Calculated properties

Compound; Space group; Functional; Remark; Formation energy [eV/atom]; experiment
Zr2MoAu; Fm-3m; MACE-MPA-0 (machine-learned potential); -; -0.24; -
Nb2ZnCl6; C2/m; rVV10; -; -1.27; -
LaPt3B; P4mm; PBEsol; -; -0.89; -
Na2InAlSe4; I-4; r2SCAN+SOC; -; -1.12; -
CdHg4STe4; Imm2; PBEsol; -; -0.21; -
Ag2PbSeTe2; Cmc21; PBEsol; -; -0.02; -
CrB-type TiB; -; RPA@r2SCAN; -; -0.84; TiB (Pnma): formation enthalpy -160.25 kJ/mol (298 K)
RuCu3Ni2; P3m1; LAK; doubtful: it includes the strain energy of another functional's geometry; 0.15; -
MnIn2; P4/mmm; rSCAN; doubtful: it includes the strain energy of another functional's geometry; -0.04; -
ScZrNi2; Fm-3m; r2SCAN; -; -0.42; -
Y2CoNiIn4; Amm2; HSE06; -; -0.39; -
KAlSbH; R3m; RPA@r2SCAN; -; -0.46; -
SiGeO4; Pnc2; rMS-RPBEl; -; -1.91; -
CsLiZnO2; I-4m2; HSE06; doubtful: it includes the strain energy of another functional's geometry; -1.56; -
Sn2TiS3Se3; P3m1; HSE06+D3(BJ); -; -0.80; -
In7AlSb8; F-43m; PBEsol; -; -0.07; -
W3TaRh2; Fmm2; HSE06; -; 0.02; -
YCu2GeSi; I4mm; rMS-RPBEl; -; -0.58; -
ZrTi2B6; R-3m; SCAN; doubtful: it includes the strain energy of another functional's geometry; -1.04; -
Sb2Te3; Fdd2; PBEsol; doubtful: it relaxed to a cell whose proportions differ from the given one's by over 8%; -0.04; Sb2Te3 (rhombohedral, R-3m): formation enthalpy -56.5 kJ/mol, or -0.117 eV/atom (298 K)
BaScAgSe3; Cmcm; r2SCAN+D3(BJ)-ATM; -; -1.68; -
Sc3HfGa2C2; P3m1; HSE06; doubtful: it includes the strain energy of another functional's geometry; -0.72; -
Pb3Si5; I-42m; HSE06; -; 0.36; -
BaYAgSe3; Cmcm; r2SCAN+D3(BJ); -; -1.83; -
HgMg3STe3; Amm2; vdW-DF2; -; -0.85; -
KSrHgSb; F-43m; WC; -; -0.64; -
Pb3SeTe2; C2/c; HSE06; doubtful: it includes the strain energy of another functional's geometry; -0.50; -
In2SbAs; I-42d; LDA; -; -0.15; -
MgSc2N; P6_3/mmc; LAK; doubtful: it includes the strain energy of another functional's geometry; -1.00; -
In3AlP3Sb; Cm; PBEsol; -; -0.20; -
beta-NaS; -; LDA; -; -0.93; formation enthalpy -398 kJ/mol for Na2S2 (powder, 298.15 K, experimental value quoted from the National Bureau of Standards tables)
AgCu2SiS4; I-42m; TM; doubtful: it includes the strain energy of another functional's geometry; -0.35; -